Crystal	Space group	System	Method	Theoretical bandgap energy [eV]	measured
ilmenite-type CaPbO3	R-3	-	HSE06	2.83	-
baddeleyite-type NbON	P21/c	-	DD-r²SCANH with spin-orbit coupling	2.77	NbON (P21/c): optical gap 2.1 eV (at an unstated temperature, on a film)
Sr3TeS2	P-3m1	-	HSE06	2.38	-
Rb2Ac3AsS4	R-3m	-	HSE06	1.91	-
Ra2LaBiO6	I4/m	-	HSE06	3.56	-
ordered Ba0.5Sr0.5O	P-6m2	-	HSEsol	4.04	-
Be2(CO3)F2	Cmm2	-	HSE06	8.08	-
RbPbF3	Cmcm	-	HSE06	4.67	-
LiOH	P4/nmm	-	HSE06	5.82	-
AgCuBr2	P-4m2	-	HSE06	1.98	-
GdRh4Pb	F-43m	-	r2SCAN	0.00	-
ScMnRh2	Fm-3m	-	PBE	0.00	-
GdYAl2O6	P21/m	-	r2SCAN	5.00	-
Sr2Sb2O2Se3	C2/c	no spin	r2SCAN	1.77	Sr2Sb2O2Se3 (P21/c): band gap 1.72 eV (powder, diffuse reflectance)
RhVO4	I41md	-	DD-RSH-CAM with spin-orbit coupling	1.36	-
CaTh2I6	P-3m1	-	HSE06	0.75	-
BaAg4Te3	P4/mmm	-	HSEsol	0.77	-
Mg2SiS4	I-42m	-	HSE06	4.75	-
Fe4OS3	P4mm	-	HSE06	1.32	-
RbBr·H2O	Pmma	-	r²SCAN+D3	4.93	-
Pb2CdBr6	P-3	-	optB86b-vdW	2.92	-
Hg2CdSe2Cl2	P1	no spin	PBE	1.92	-
K2BaSrAs2	Pmn21	-	DD-RSH-CAM with spin-orbit coupling	2.11	-
Lu2NbO5(OH)	P2/c	start: r²SCAN	GW (G₀W₀@r²SCAN)	5.91	-
LiBO2	Cc	-	GW (G₀W₀@r²SCAN)	11.76	LiBO2 (P21/c): optical gap 7.56 eV (vacuum-UV transmission cutoff)
Rb2MgBr4	I4/mmm	-	DD-r²SCANH with spin-orbit coupling	6.83	-
Tl4HgSeS2	Cc	-	HSE06	0.98	-
ZnCN2	Fdd2	-	HSE06	5.07	ZnCN2 (I-42d): band gap 4.32 eV (indirect gap)
LiCo6Ge2Si2P2	P6/mmm	-	PBE	0.00	-
U3Si	Cmcm	-	PBE	0.00	U3Si (I4/mcm): band gap 0 eV (metallic, no gap)
SrNiTeO6	R3	-	r²SCAN+U	1.97	-
CsHgSbSe3	Cmc21	-	HSE06	1.61	CsHgSbSe3 (orthorhombic): band gap 1.65 eV